Compound  Space group  Functional  Remark  Result  measured
AlGa3N4  P-43m  LDA  -  lattice constant a 4.433 Å; density 5.570 g/cm³; mean distance to the nearest neighbour 1.901 Å; shortest distance from Ga to its first shell of neighbours 1.932 Å; longest distance from Ga to its first shell of neighbours 1.932 Å  -
Li5Cl4Br  R-3m  BLYP  -  hole mass (harmonic mean over directions) 0.863 m_e  -
2H-silicon carbide  -  MACE-MPA-0 (machine-learned potential)  without LO-TO splitting  highest zone-center phonon 835 cm⁻¹  SiC (3C (zinc blende), F-43m): highest zone-centre phonon = 797.5 cm⁻¹ (292 K, FTIR reflectance)
Ge2PbSe4Sn  Pm  LDA  -  hole mass (harmonic mean over directions) 0.336 m_e  -